Computed values

When Au3PtSc4 (space group Im-3m) is calculated with revTPSS, the V/N is 19 A^3/atom.
In experiments on La3Si6N11 (P4bm), the volume is 12.59 Å³/atom (293 K, diffraction). We ran r2SCAN meta-GGA on La3Si6N11 (space group P4bm) and found that its V/N is 13 A^3/atom.
We ran r2SCAN meta-GGA on Ni2Zr4N (space group Fd-3m) and found that its V/N is 16 A^3/atom.
We ran r2SCAN+rVV10 on ZnLu2S4 (space group P3m1) and found that its V/N is 22 A^3/atom.
When In2Rb2TeS3 (space group C2/c) is calculated with r2SCAN+rVV10, the V/N is 32 A^3/atom.
We ran r2SCAN meta-GGA on Pd2Al2O7 (space group C2/m) and found that its V/N is 12 A^3/atom.
In experiments on TaSe2 (P63/mmc), the volume is 21.75 Å³/atom (diffraction). When 1T-tantalum diselenide (space group P-3m1) is calculated with optB86b-vdW, the V/N is 22 A^3/atom.
We ran r2SCAN meta-GGA on Al2Zn2Y3Ge4As (space group R3m) and found that its V/N is 22 A^3/atom.